Simulation summary

PBE+D3(BJ) predicts that a two-dimensional crystal of orthorhombic SrZrTe$_{6}$ [Amm2, #38] (2L) (remark: doubtful) has a cleaving energy of 0.56 J/m^2.
HSE06@PBE gives the (11$\bar{2}$0) surface of trigonal MgCd$_{2}$O$_{3}$ [P3m1, #156] (t$_{film}$ = 6.9 Å) an electron affinity of 4.50 eV.
PBE+D3(BJ) gives a two-dimensional crystal of monoclinic MoReS$_{4}$ [C2/m, #12] (layer number N = 1) an E$_{form}$ of -0.62 eV atom⁻¹.
DFT (LDA) gives the (0001) surface of rhombohedral bismuth [R$\bar{3}$m, #166] (t$_{film}$ = 15.5 Å) an E$_{vac}$ − E$_{F}$ of 4.37 eV. Experiment gives Bi (rhombohedral, R-3m) a work function of 4.34 eV.
PET-OMAD-S (machine-learned potential) gives triclinic SnGeBi$_{2}$Te$_{5}$ [P1, #1] an E$_{form}$ of -0.16 eV atom⁻¹.
DFT-HSE06 predicts that monoclinic Ge$_{2}$SiN$_{4}$ [P2$_{1}$/m, #11] has a calculated maximum gap around the Fermi energy of 4.341 eV and a calculated gap between the highest occupied and lowest unoccupied levels of 4.341 eV.
DFT-r2SCAN gives cubic CaSn$_{3}$Se$_{4}$ [Pm$\bar{3}$m, #221] a B$_{0}$ of 53 GPa.
DFT-r2SCAN predicts that YNbO4 [P21] has an electron band mass of 1.77 m_0.
SevenNet-0 (machine-learned potential) gives cubic ordered Al$_{0.25}$In$_{0.75}$ [Pm$\bar{3}$m, #221] (remark: doubtful: the cell and its end members may not have kept one structure) a ΔE$_{mix}$ vs. Fm$\bar{3}$m Al and Fm$\bar{3}$m In of 124.3 meV atom⁻¹.
MACE-MPA-0 (machine-learned potential) gives a C$_{\mathrm{N}}$ center (site 3 of 5) in monoclinic B$_{6}$N$_{5}$P [Cm, #8] (1/15 substitution) an energy of substitution of 1.72 eV.
RPBE predicts that a (11$\bar{2}$0)-oriented film of Ga$_{2}$AlP$_{2}$Sb (about 8 Å thick, orientation given in the ordered crystal's axes, with arsenic in place of the outermost antimony) has a calculated VBM–CBM gap of 1.04 eV.
HSE03 predicts that a neutral Te-on-Bi antisite in a sheet of BiSbTe3 (35-atom cell) has a calculated maximum gap around the Fermi energy of 0.743 eV, a calculated gap between the highest occupied and lowest unoccupied levels of 0.000 eV, a total magnetic moment per cell of 1 μ_B and a largest on-site spin moment of 0.077 μ_B.
PBE+D3(BJ) gives SnGeSe4 [P-3m1] a length of lattice vector a of 3.730 Å and a unit-cell edge length c of 11.75 Å.
DFT (LDA) gives a Bi$_{\mathrm{Sn}}$ center in trigonal SnGeSSe$_{3}$ [P3m1, #156] (biaxial ε$_{∥}$ = -1.6% on (0001), doping level 1/4) (remark: doubtful: it includes the strain energy of another functional's geometry) an energy of substitution of 1.20 eV.
DFT (LDA) predicts that CdAl2S2O2 [Imma] has a hole effective mass (harmonic mean over directions) of 0.539 m_0.
MACE-MPA-0 (machine-learned potential) predicts that tetragonal Mg$_{2}$SnP$_{2}$ [P$\bar{4}$m2, #115] has a Γ-point frequency of the computational cell's topmost phonon branch of 250.7 cm^-1.
DFT (LDA) gives the (001) surface of NiSb2 [Pnnm] (7.8 Å film) a N(E) within ~0.2 eV of E$_{F}$ of 0.566 states/eV per atom.
PBE+D3(BJ) gives a v$_{\mathrm{O}}^{×}$ center in argutite (germanium oxide) (Ge-rich environment, 48 atoms per supercell) (remark: doubtful: it includes the strain energy of another functional's geometry) a formation energy E$_{f}$ of 1.95 eV.
DFT-PBEsol predicts that Ta [Im-3m] has a N(E) within ~0.2 eV of E$_{F}$ of 1.329 states/eV per atom and a Fermi-surface average of v$_{F}$ of 6.071 10⁵ m/s.
DFT-PBEsol gives the (0001) surface of hexagonal Cu$_{3}$Sn [P6$_{3}$/mmc, #194] (t$_{film}$ = 6.4 Å) a N(E) within ~0.2 eV of E$_{F}$ of 0.388 states/eV per atom.
revTPSS gives monoclinic Bi$_{4}$Se$_{3}$S$_{2}$Te [Cm, #8] (remark: doubtful: the gap is so narrow that the bands may be inverted) a hole effective mass (harmonic mean over directions) of 0.175 m_0.
PET-OMat-S (machine-learned potential) predicts that the (10$\bar{1}$0) surface of rhombohedral TaAl [R$\bar{3}$m, #166] (t$_{film}$ = 6.7 Å) has an E$_{surf}$ of 1.72 J/m^2.
PBE0@PBE gives monoclinic Hf$_{2}$ZrSe$_{6}$ [C2/m, #12] a calculated minimum direct band gap of 1.833 eV.
PBE+D3(BJ) predicts that a two-dimensional crystal of β-indium monoselenide (3L) has an electron affinity of 4.64 eV. Measurements on InSe (layered, R3m) find an electron affinity of 4.45 eV (few layers).